First-principles data

1. WTiO₅ (space group Cc): PET-MAD-S 1.6 (machine-learned potential) arithmetic mean of the Voigt and Reuss shear moduli 62.54 GPa, E_Hill 157.7 GPa, isotropic Poisson ratio (VRH) 0.261, longitudinal wave velocity of the polycrystalline aggregate 5.455 km s⁻¹, polycrystalline transverse sound velocity 3.102 km s⁻¹, elastic Debye temperature θD 456.5 K
2. CaCN₂ (calcium cyanamide) (space group R-3m): PET-OMAD-S (machine-learned potential) V/N 14.3 Å³ per atom [experiment: volume = 14.54 Å³/atom (diffraction)]
3. ordered Na₀.₅Li₀.₅TaO₃ (space group R3): MACE-MPA-0 (machine-learned potential) B0 71 GPa
4. Cu₂FeWSb₂ (space group P4mm), +4.5% uniaxial strain parallel to [110]: DFT-PBE (remark: doubtful: the average over energy may be far from the value at the Fermi level itself, and can even change the other way) density of states N(E) averaged over approximately EF ± 0.4 eV 0.726 states/eV per atom
5. PtHfSe₄ (space group P2/m), (100) in-plane biaxial strain of +1.6%: DFT-PBEsol calculated VBM–CBM gap 0.00 eV
6. AuMn (space group R-3m): LDA (VWN) (remark: not the ground state) total magnetic moment per atom 1.94 μB/atom
7. ZnHg₂Te₃ (space group Imm2), +3% [010] uniaxial strain, lateral dimensions fixed: DFT-PBE average nearest-neighbor distance 2.776 Å, shortest Te nearest-neighbour distance 2.715 Å, maximum distance from Te to its first-shell neighbors 2.924 Å
8. BeIBr (space group Ima2), (001) in-plane biaxial strain of -1.2%: optB86b-vdW calculated VBM–CBM gap 4.43 eV
9. In₃B₅N₈ (space group P3m1): DFT (LDA) (remark: doubtful: it includes the strain energy of another functional's geometry) ΔHf -0.08 eV/atom
10. MgPbSSe (space group P-6m2): PBE+D3(BJ) calculated Eg (direct) 1.635 eV
11. Cd₂PbSeTe₂ (space group Imm2), pressure: 4 GPa: SevenNet-0 (machine-learned potential) V/N 33.9 Å³ per atom
12. Bi (space group C2/m): DFT-PBE density 10.19 g/cm3, average nearest-neighbor distance 3.212 Å, lattice parameter along the a axis 7.073 Å, b lattice parameter 6.176 Å, lattice parameter c 3.397 Å, lattice parameter β (conventional cell) 113.3 degrees [experiment: Bi (rhombohedral, R-3m): density = 9.78 g/cm³ (293 K)]